Simulation summary

We ran PBEsol on Ta2WRu (P4/mmm, No. 123) (remark: without LO-TO splitting) and found that its highest optical phonon frequency at Γ is 209 cm⁻¹.

We ran LDA on Te_Br in SbSBr (Pnma, No. 62) (site fraction 1/8) (remark: doubtful: it includes the strain energy of another functional's geometry) and found that its energy of substitution is 2.17 eV.

We ran PBE+D3(BJ) on a sheet of Sn2S3Se (Cm) (2 layers) (remark: doubtful) and found that its IP is 6.12 eV.

We ran PBE on the (11-20) surface of SnP (P-3m1) (6.2 Å film) (remark: doubtful) and found that its density of states N(E) averaged over approximately EF ± 0.2 eV is 0.074 states/eV per atom.

We ran PBE on Cu3NiAl4 (Im-3m, No. 229) and found that its atomic volume is 13.0 Å³/atom.

We ran SevenNet-0 (machine-learned potential) on ZrNbP (Pnma, No. 62) and found that its atomic volume is 17.3 Å³/atom. As measured, ZrNbP (Pnma) has a volume of 17.08 Å³/atom (diffraction).

We ran PET-OMat-S (machine-learned potential) on Be2Zn4S3Se3 (Cm, No. 8) and found that its polycrystalline shear modulus in the Voigt-Reuss-Hill approximation is 35.64 GPa, its Young's modulus (Voigt–Reuss–Hill average) is 90.83 GPa, its Poisson's ratio νH in the Hill approximation is 0.274, its polycrystalline longitudinal sound velocity is 5.166 km s⁻¹, its polycrystalline shear wave velocity is 2.881 km s⁻¹ and its θD from elastic constants is 353.4 K.

When ZrPtS2Se2 (P3m1) is calculated with LDA, the density of states N(E) averaged over approximately EF ± 0.4 eV is 0.125 states/eV per atom.

When a (010)-oriented film of InSn (around 10 Å thick, {110} surface in the parent cubic setting, substitutional Cd on the outermost In sites) is calculated with PBEsol (remark: doubtful), the density of states N(E) averaged over approximately EF ± 0.2 eV is 0.499 states/eV per atom.

We ran PBE on MgZn3O4 (Cm) and found that its atomic volume is 12.3 Å³/atom.

When AgCuAl4 (Cmme, No. 67) is calculated with PET-MAD-S 1.6 (machine-learned potential), the ω_max(Γ) of the simulation cell is 312.5 cm⁻¹.

When the MgCo2(10-10) surface (P6_3/mmc, No. 194) (film 12.3 angstroms in thickness) is calculated with EAM (force field), the surface energy is 1.08 J m-2.

When the AlB2-type CaGa2(11-20) surface (film 6.5 angstroms in thickness) is calculated with PET-OMAD-S (machine-learned potential), the surface energy is 0.97 J m-2.

We ran PET-MAD-S 1.6 (machine-learned potential) on ThRhGa (P-62m, No. 189) and found that its atomic volume is 20.3 Å³/atom.

When In_Cd in Li2CdPd (Fm-3m, No. 225) (with 25% indium) is calculated with AM05 (remark: doubtful), the density of states N(E) averaged over approximately EF ± 0.4 eV is 0.285 states/eV per atom.

When Br substituting for S in wurtzite ZnS (P63mc) (1 in 18) is calculated with r2SCAN, the a-axis length is 3.845 angstrom, the c-axis lattice parameter is 6.305 angstrom, the average distance from the impurity site to the 4 nearest atoms is 2.644 angstrom and the relative variation of the volume per atom is 2.947 %.

When Si2GeN4 (P2_1/m, No. 11) is calculated with HSE06@PBE, the calculated largest gap near EF is 5.002 eV and the calculated energy separation between the highest filled and lowest empty states is 5.002 eV.

When Ba2SrHf3O9 (P2/m) is calculated with PBEsol, the calculated largest gap near EF is 3.590 eV and the calculated energy separation between the highest filled and lowest empty states is 3.590 eV.

We ran SevenNet-0+D3(BJ) (machine-learned potential) on a neutral Se interstitial in Hf3S5Se (P3m1) (36-atom cell, from the pure elements) (remark: doubtful: the cell, or its vacuum, may be too small for this result) and found that its formation enthalpy is 1.67 eV.

We ran PW91 on a neutral Al vacancy (4-fold site) in InGaAl2O6 (Cm) (30-atom cell, from the pure elements) (remark: doubtful: it includes the strain energy of another functional's geometry) and found that its formation enthalpy is 12.13 eV.

When the Zn3SSeTe(11-20) surface (P3m1, No. 156) (film 4.1 angstroms in thickness) is calculated with PBE0@PBE, the calculated VBM–CBM gap is 4.20 eV.

We ran PBEsol on the ordered Si1.5Ge0.5C(100) surface (I-4m2, No. 119) (film 6.5 angstroms in thickness) and found that its density of states N(E) averaged over approximately EF ± 0.2 eV is 0.206 states/eV per atom.

When NiAg2Al3 (P4/mmm, No. 123) is calculated with PBE, the c33 is 108.9 GPa, the c44 is 32.15 GPa, the Poisson's ratio νH in the Hill approximation is 0.373, the polycrystalline longitudinal sound velocity is 4.710 km s⁻¹, the polycrystalline shear wave velocity is 2.119 km s⁻¹ and the θD from elastic constants is 287.9 K.

When MgCoF4 (Cmmm, No. 65) is calculated with PET-OMat-S (machine-learned potential), the bulk modulus is 96 GPa.